Calculated properties

We ran GGA-PBEsol on ZnInGe (F4̄3m, cubic) and found that its formation energy is 0.19 eV/atom.

We ran GGA-PBE on Fe4Ir2PtNi (C2/m) and found that its density of states within about 0.2 eV of the Fermi level is 1.054 states/eV per atom, its spin polarisation near the Fermi level is 3.41 % and its largest spin moment on one atom is 2.601 μB.

We ran GGA-PBEsol on Pb₇Bi₄Se₁₃ (C2/m, monoclinic) (+0.5% [100] uniaxial strain) and found that its electron effective mass is 0.14 m_e.

We ran GGA-PBE on NaAg₄Br₅ (C2/m, monoclinic) (+2.4% (001) biaxial strain) and found that its lattice constant a is 14.06 Å, its lattice constant b is 4.277 Å, its lattice constant c is 10.01 Å, its density is 5.482 g/cm³, its mean distance to the nearest neighbour is 2.863 Å and its shortest distance from Ag to its first shell of neighbours is 2.837 Å.

When ordered In₀.₈Ga₀.₂P₀.₂As₀.₈ (I4mm, tetragonal) is calculated with GGA-PBE, the density of states within about 0.2 eV of the Fermi level is 0.563 states/eV per atom.

We ran GGA-PBEsol on TiCrN₂ (P4/mmm, tetragonal) and found that its lattice constant a is 2.939 Å, its lattice constant c is 4.135 Å, its density is 5.944 g/cm³ and its mean distance to the nearest neighbour is 2.067 Å.

We ran GGA-PBEsol on CuInO₂ (R3m, rhombohedral) (remark: without LO-TO splitting) and found that its highest zone-center phonon is 446 cm-1. Measurements on CuInO2 (3-layer polytype, R-3m) find a highest zone-centre phonon of 678 cm⁻¹ (powder, Raman).

When MgO (Fm-3m) (+3% biaxial strain in the (111) plane, other dimensions held) is calculated with DFT-LDA, the static dielectric constant is 11.8. As measured, unstrained MgO (Fm-3m) has a static permittivity of 9.7 (298 K).

We ran MACE-MPA-0 (machine-learned potential) on SrCaNi₅Zn₅ (Cmm2, orthorhombic) and found that its shear modulus (Hill average) is 40.29 GPa, its Young's modulus (Hill average) is 103.5 GPa, its Poisson's ratio (Hill average) is 0.285, its longitudinal speed of sound in a polycrystal is 4.549 km/s, its transverse speed of sound in a polycrystal is 2.495 km/s and its elastic Debye temperature is 328.7 K.

When IrCoCuAl (F4̄3m, cubic) is calculated with GGA-PBE, the volume is 12.7 Å³/atom.

We ran PBE+U on Eu₂Y₄Ag₅Ga₁₇ (C2/m, monoclinic) and found that its magnetic moment is 0.00 μB/atom.

When Ge₅Si (P3̄m1, trigonal) (-1% (0001) biaxial strain) is calculated with DFT-LDA, the energy relative to the unstrained cell is 2.718 meV/atom and the mean in-plane stress, positive in tension is -2.095 GPa.